First-principles data

When defect chalcopyrite CdGa₂Se₄ (in the unit cell of MnGa₂Se₄) is calculated with DFT-HSE06, the calculated E_g is 2.42 eV. Experiment gives unstrained CdGa2Se4 (I-4) a band gap of 2.43 eV.
We ran PBE0 on ordered Sn₀.₅Ge₀.₅S₀.₂₅Te₀.₂₅Se₀.₅ in Pm and found that its calculated E_g is 1.56 eV.
We ran DFT-PBEsol on W₂VB₄ in Immm and found that its calculated E_g is 0.00 eV.
When TiIrZnAl in F-43m is calculated with DFT-HSE06, the calculated E_g is 0.72 eV.